Crystal & Symmetry & Case & Method & Remark & Result & lab value \\
\hline
InGa3P3As & R3m & -0.5% biaxial strain in the (0001) plane & PBEsol & without LO-TO splitting & highest zone-center phonon 363 cm-1 & - \\
MgIr2 & No. 227 & - & r2SCAN & - & density of states within about 0.2 eV of the Fermi level 0.845 states/eV per atom; Drude plasma energy (mean over directions) 3.960 eV; resistivity times mean free path, ρλ (mean over directions) 11.29 10⁻¹⁶ Ω m² & - \\
RhSn2 & No. 225 & (001) biaxial strain, ε = -2% & PBEsol & - & volume 20.7 Å³/atom & unstrained RhSn2 (I4/mcm): volume = 19.25 Å³/atom (diffraction) \\
Sn3Ge3S2Te4 & No. 8 & - & AM05 & - & volume 26.6 Å³/atom & - \\
CdZn3Se4 & No. 6 & lattice fixed to that of MgZn3Se4 & r2SCAN & - & static dielectric constant 9.2 & - \\
Nb2MoO8 & No. 1 & (001) biaxial strain, ε = +0.8% & EV93 & - & computed smallest direct gap 2.669 eV & - \\
Ti5V3 & P4/mmm & - & PBEsol & - & formation energy 0.10 eV/atom & - \\
WTi2O6 & No. 5 & - & PET-OMat-S (machine-learned potential) & - & bulk modulus 61 GPa & - \\
CdIn2SiN4 & I-42m & at 10 GPa & PET-MAD-S 1.6 (machine-learned potential) & - & volume 12.9 Å³/atom & - \\
NbV3C4 & No. 47 & - & r2SCAN & - & computed band gap 0.00 eV & - \\
TiIrGe & No. 187 & - & PBEsol & - & lowest optical phonon at the zone centre (negative if imaginary) 108.0 cm⁻¹ & - \\
BaCaIrAgN & No. 74 & (001) biaxial strain, ε = +1% & BEEF-vdW & - & volume 23.6 Å³/atom & - \\
Ta2RuCu & No. 65 & - & r2SCAN & - & formation energy -0.11 eV/atom & - \\
HfTiGe2C4 & No. 156 & lattice fixed to that of HfTiSi2C4 & PBEsol & - & computed band gap 1.10 eV & - \\
MgCd3Se2Te2 & No. 35 & - & r2SCAN & without LO-TO splitting & highest zone-center phonon 271 cm-1 & - \\
Ga2BiSb & P-4m2 & - & MS2 & doubtful: it includes the strain energy of another functional's geometry & energy of mixing from GaSb and GaBi in the F-43m structure 8.993 meV/atom & - \\
AgHSe & No. 39 & (100) biaxial strain, ε = +2% & r²SCAN+D3(BJ) & without LO-TO splitting & highest zone-center phonon 2350 cm-1 & - \\
In2GaP3 & No. 119 & at a pressure of 4 GPa & GW (G0W0 from r²SCAN) & - & computed smallest direct gap 1.964 eV & - \\
Lu2PdAg & No. 123 & - & HSE06 & - & volume 21.6 Å³/atom & - \\
W3Mo3Al2C4 & P3m1 & - & PBEsol & - & density 10.65 g/cm³; mean distance to the nearest neighbour 2.219 Å; lattice constant a 3.022 Å; lattice constant c 18.57 Å; mean distance from the W site to its 3 nearest neighbours 2.089 Å & - \\
BaLi3 & No. 47 & - & PBEsol & - & resistivity at 300 K 47.3 μΩ cm & - \\
cubic antiperovskite Sr3GeO & No. 221 & - & r2SCAN & - & volume 25.7 Å³/atom & Sr3GeO (Pnma): volume = 25.73 Å³/atom (diffraction) \\
MgZn2CdTe4 & No. 6 & - & r2SCAN & - & formation energy -0.68 eV/atom & - \\
Ba3As6N8O6 & No. 147 & - & PBEsol & - & elastic Debye temperature 349.4 K & - \\
Ag3Si2 & No. 166 & - & WC & - & computed band gap 0.00 eV & - \\
BeZn4SSe4 & No. 160 & - & PBEsol & - & hole mass (harmonic mean over directions) 0.314 m_e & - \\
CsAuF6 & No. 148 & (10-10) biaxial strain, ε = -2% & PBEsol & - & static dielectric constant 5.0 & - \\
YAgS2 & No. 10 & - & r2SCAN & - & static dielectric constant 15.6 & - \\
NiPdAu2Sn8 & No. 139 & - & r2SCAN & - & formation energy -0.13 eV/atom & - \\
Li2MgZnH6 & No. 146 & at a pressure of 6 GPa & r2SCAN & - & lowest optical phonon at the zone centre (negative if imaginary) 164.1 cm⁻¹; mean electronic relative permittivity 4.466; long-wavelength refractive index (mean over directions) 2.113; birefringence (extraordinary less ordinary index) 0.029 & - \\
Zn4S2SeTe & No. 121 & - & PBEsol & - & formation energy -0.64 eV/atom & - \\
MnGa4 & No. 229 & - & HISS & - & computed band gap 0.00 eV & band gap = 0 eV (a metal, no gap) \\